Lattice constant c: theory against experiment

Ta2V3Ge (P63/mmc): calculated: PBE 8.417 Å | measured: 8.278 Å (C14 Laves, approximate composition)
B13O2 (R-3m): calculated: r2SCAN 12.85 Å | measured: 12.31 Å (B4C type, rhombohedral, hexagonal axes; originally described as B7O)
Ba2BO3Br (P-3m1): calculated: r2SCAN 11.06 Å; HSE06 11.14 Å | measured: 11.019 Å
Yb5Au3 (I4/mcm): calculated: r2SCAN 14.07 Å | measured: 14.26 Å (diffraction)
Sr2GaTaO6 (I4/m): calculated: PBEsol 7.935 Å; PBE 8.025 Å; r2SCAN 7.927 Å | measured: 7.897 Å (X-ray powder diffraction)
LuFe4B (P6/mmm): calculated: PBE 7.006 Å; r2SCAN 7.004 Å; PBEsol 6.923 Å | measured: 6.966 Å (CeCo4B type, 298 K); 6.933 Å (CeCo4B type, 298 K); 6.984 Å (CeCo4B type, 298 K)
ZrMn6Sn6 (P6/mmm): calculated: PBEsol 8.823 Å; PBE 8.954 Å | measured: 8.992 Å (300 K, neutron powder diffraction)
Cs3Sb2I9 (P-3m1): calculated: LDA 10.1 Å; PBEsol 10.3 Å; r2SCAN 10.51 Å | measured: 10.399 Å (layered polymorph, 300 K, powder XRD); 10.39 Å (diffraction)
Hf5NiSb3 (P63/mcm): calculated: PBE 5.735 Å; r2SCAN 5.699 Å | measured: 5.715 Å (Hf5Sn3Cu type)
ilmenite-type MgMnO3: calculated: PBE+U 13.86 Å; r2SCAN 13.69 Å; PBEsol 13.67 Å | measured: 13.73 Å (trigonal); 13.725 Å (powder neutron diffraction)
Sc6FeTe2 (P-62m): calculated: PBEsol 3.737 Å | measured: 3.823 Å (polycrystal, 1.5 K, neutron diffraction)
Hf3Sb (I-4): calculated: r2SCAN 5.663 Å | measured: 5.636 Å (Fe3P type, X-ray powder diffraction)
Ba3Si6N2O12 (P-3): calculated: HSE06 6.519 Å; r2SCAN 6.488 Å | measured: 6.468 Å (X-ray diffraction); 6.5 Å; 6.47 Å
K3Ag3As2 (R-3m): calculated: r2SCAN 21.46 Å; HSE06 21.47 Å | measured: 21.35 Å (diffraction)
Ce8Sb2S15 (I41cd): calculated: PBEsol 19.37 Å; LDA 19.09 Å | measured: 19.799 Å (293 K, diffraction); 19.68 Å (tetragonal)
SrPdAs (P63/mmc): calculated: PBEsol 8.872 Å; r2SCAN 8.976 Å | measured: 9.01 Å (295 K, powder XRD)